Compound	Symmetry	Functional	Result	expt.
KY2Ti2O5S2	P4/mmm	r2SCAN	volume 17.0 Å³/atom	volume = 17.11 Å³/atom (diffraction)
Y2Co11Ni6	#166	r2SCAN	net moment 1.14 μB/atom	-
TiFeH6	#216	r2SCAN	theoretical least direct gap 2.33 eV	-
Bi2GeO5	Cmc21	r2SCAN	energy of formation -1.53 eV/atom	-